DFT results

Hf3ZrC2N2 (space group R3m) was studied in r2SCAN, where its formation energy equals -1.58 eV/atom.

F incorporated on the O sublattice (F_O) (site 3 of 6) in triclinic Sc₂ZnVO₆ (space group P1) (site fraction 1/18) was studied in r2SCAN-L, where its net spin moment of the cell equals 4 μB and its largest spin moment on one atom equals 1.716 μB.

Within PBEsol, BaSrTi2O6 (space group P4mm) (remark: doubtful) is found to have a hole mass (harmonic mean over directions) of 1.165 m_e.

BaAuZn2Si (space group I4mm) was studied in HSE06, where its density of states within about 0.4 eV of the Fermi level equals 0.315 states/eV per atom.

the (110) tetragonal WMn₂Ga surface (space group P4/mmm) (6.3 Å slab) was studied in PBEsol, where its magnetic moment equals 0.65 μB/atom.

Within r2SCAN, Al substituting for Fe (next to 8 Fe) in Fe9PtNi2 (space group P4/mmm) (1 in 18) is found to have a density of states within about 0.4 eV of the Fermi level of 0.793 states/eV per atom, a spin polarisation near the Fermi level of -63.82 % and a largest spin moment on one atom of 3.007 μB.

tetragonal Sc₃CoCu₂ (space group P4/mmm) was studied in PET-OMat-S (machine-learned potential), where its volume equals 16.5 Å³/atom.

Within r2SCAN+D3(BJ), a neutral Te-site vacancy (VTe) (next to 3 Zr) in trigonal Hf₄ZrS₈Te₂ (space group P3m1) (45-atom simulation cell) is found to have a mean outward shift of the defect site's first shell of neighbours of 0.252 Å and a largest shift of a host atom of 0.302 Å.

Within HSE06, the (112̄0) hexagonal AuCoS₂ surface (space group P6₃/mmc) (5.0 Å slab) is found to have an electron affinity of 5.33 eV.

Ni3Al (space group Pmmn) was studied in PBEsol, where its density of states within about 0.2 eV of the Fermi level equals 1.235 states/eV per atom.

the (100) monoclinic KBiO₂ surface (space group C2/c) (6.4 Å slab) was studied in r2SCAN, where its electron affinity equals 2.47 eV.

Within HSE06, neutral Sc on the Ru site (Sc_Ru) (site 2 of 3) in tetragonal Sc₄VRu₅ (space group P4/mmm) (40-atom simulation cell) is found to have a density of states within about 0.4 eV of the Fermi level of 0.433 states/eV per atom.

Vanadium incorporated on the Zr sublattice in cubic Sr₂ZrAlO₆ (space group Fm3̄m) (site fraction 1/4) was studied in r2SCAN, where its density of states within about 0.4 eV of the Fermi level equals 0.398 states/eV per atom.

A neutral H interstitial in VSi2 (space group I4/mmm) (27-atom cell, V-rich) was studied in optB88-vdW (remark: doubtful: it includes the strain energy of another functional's geometry), where its formation energy equals 0.51 eV.

Within HSE06, Bi incorporated on the Sb sublattice (BiSb) in tetragonal Ni₆SiSb (space group P4/mmm) (site fraction 1/4) is found to have a substitution energy of 1.28 eV.

the (110) tetragonal Hf₂TaNi surface (space group P4/mmm) (11.0 Å slab) was studied in HSE06, where its calculated band gap equals 0.00 eV.

A thin film exposing the (100) face of Rh₂Ge (roughly 11 Å in thickness, outermost Rh sites occupied by Co) was studied in HSE06 (remark: doubtful), where its work function equals 4.32 eV.

Within r2SCAN+SOC, the (001) tetragonal LaYBi surface (space group I4/mmm) (8.9 Å slab) is found to have a density of states within about 0.2 eV of the Fermi level of 0.934 states/eV per atom.

orthorhombic FeCoSi (space group Pnma) was studied in PBEsol, where its lattice constant a equals 4.801 Å, its lattice constant b equals 3.718 Å and its lattice constant c equals 7.040 Å. Measurements on it find a = 4.942, b = 3.776, c = 7.172 Å (powder, Guinier X-ray diffraction, on the paper's own axes).

the (110) tetragonal Zr₄CN₃ surface (space group P4/mmm) (11.5 Å slab) was studied in LDA (remark: doubtful: it includes the strain energy of another functional's geometry), where its surface energy equals 1.89 J/m2.

A neutral Ca-site vacancy (VCa) (11-fold site) in tetragonal Ca₄Ni₃Bi₈ (space group P4̄m2) (30-atom simulation cell) was studied in BEEF-vdW, where its density of states within about 0.4 eV of the Fermi level equals 0.637 states/eV per atom.

Within PBEsol, the (10-10) surface of La2Cu3Si (space group P63/mmc) (9.5 Å film) is found to have a calculated band gap of 0.00 eV.

Within HISS, Cd incorporated on the In sublattice (CdIn) (site 2 of 4) in monoclinic AuInSn (space group Cm) (site fraction 1/12) is found to have a density of states within about 0.4 eV of the Fermi level of 0.303 states/eV per atom.

Cu incorporated on the Rh sublattice (CuRh) in tetragonal ytterbium rhodium silicide (space group I4/mmm) (site fraction 1/10) was studied in r2SCAN+rVV10, where its substitution energy equals 2.00 eV.

Within BEEF-vdW, neutral interstitial Zn (Znᵢ) in cubic Cu₃AsS₄ (space group P4̄3m) (32-atom simulation cell) (remark: doubtful: a label or description may not fit the structure that was computed) is found to have a density of states within about 0.4 eV of the Fermi level of 0.326 states/eV per atom.

Within PBEsol, Ag incorporated on the In sublattice (AgIn) in orthorhombic ScPtIn₂ (space group Cmcm) (site fraction 1/16) is found to have a density of states within about 0.4 eV of the Fermi level of 0.400 states/eV per atom.

Within r2SCAN, Li incorporated on the Ga sublattice (LiGa) in tetragonal Zr₅Co₂Ga (space group I4/mcm) (site fraction 1/4) is found to have a density of states within about 0.4 eV of the Fermi level of 1.003 states/eV per atom.

tetragonal Nb₄W₅Mo (space group P4/mmm) was studied in PBEsol, where its volume equals 16.3 Å³/atom.

A thin film exposing the (101) face of YNi₂Cu₄ (~8 Å thick, indexed on the ordered crystal's axes, outermost Cu replaced by Pd) was studied in HSE03 (remark: doubtful), where its density of states within about 0.2 eV of the Fermi level equals 0.472 states/eV per atom.

Within r2SCAN+D3(BJ), TiSn3SAsSe6 (space group Pm) (middle pair) is found to have a density of states within about 0.4 eV of the Fermi level of 0.241 states/eV per atom.

Within HSE06, the (100) orthorhombic Ti₂Zn₅Si surface (space group Pbam) (5.5 Å slab) is found to have a density of states within about 0.2 eV of the Fermi level of 0.445 states/eV per atom.

the (100) D022 VPd₃ surface (7.6 Å slab) was studied in r2SCAN (remark: not the ground state; doubtful), where its work function equals 4.75 eV.